Na5Fe3F14 (space group P21/c)
functional: r2SCAN+U
bulk modulus K: 43 GPa

Au2CuFeO6 (space group #15)
functional: r2SCAN+U
bulk modulus K: 140 GPa

PS5Y5 (space group #12)
functional: r²SCAN
bulk modulus K: 79 GPa

AsRhZr (space group #216)
functional: r²SCAN
bulk modulus K: 160 GPa

Ga5PdY3 (space group #189)
functional: r²SCAN
bulk modulus K: 92 GPa

AlCr3V (space group #8)
functional: r²SCAN
bulk modulus K: 114 GPa

BrCuHgSe (space group #51)
functional: r2SCAN+rVV10
bulk modulus K: 37 GPa

NaNbO7Se2 (space group #36)
functional: r2SCAN+rVV10
bulk modulus K: 40 GPa

Tl2AgVS4 (space group C2/c)
functional: r2SCAN+rVV10
bulk modulus K: 25 GPa

YMg5Ag (space group Cmcm)
functional: r²SCAN
bulk modulus K: 48 GPa

Pd3V (space group #194)
functional: r²SCAN
bulk modulus K: 186 GPa
experiment: Pd3V (I4/mmm): bulk modulus 180.3 GPa (ultrasonic sound velocities at 10 MHz)

AlGa2Ta (space group #119)
functional: r²SCAN
bulk modulus K: 146 GPa

Ba5P2Sb (space group #140)
functional: r2SCAN+rVV10
bulk modulus K: 30 GPa

Ti4SnS8 (space group R-3m)
functional: r²SCAN
bulk modulus K: 41 GPa

Ge4IrLa2Pd (space group #38)
functional: r²SCAN
bulk modulus K: 105 GPa

Hf3Mn2Si3 (space group #63)
functional: r²SCAN
bulk modulus K: 136 GPa

CSc2 (space group #166)
functional: r²SCAN
bulk modulus K: 85 GPa

AsCrSe4 (space group #12)
functional: r2SCAN+rVV10
bulk modulus K: 36 GPa

GaRu3Sc2 (space group #166)
functional: r²SCAN
bulk modulus K: 167 GPa

Ag2BaMg (space group #59)
functional: r²SCAN
bulk modulus K: 32 GPa

HfTiIr6 (space group P4/mmm)
functional: r²SCAN
bulk modulus K: 309 GPa

Al5CaCu2 (space group #71)
functional: r²SCAN
bulk modulus K: 87 GPa

OScTi (space group #129)
functional: r²SCAN
bulk modulus K: 148 GPa

BiO8PRb2W (space group #73)
functional: r²SCAN
bulk modulus K: 51 GPa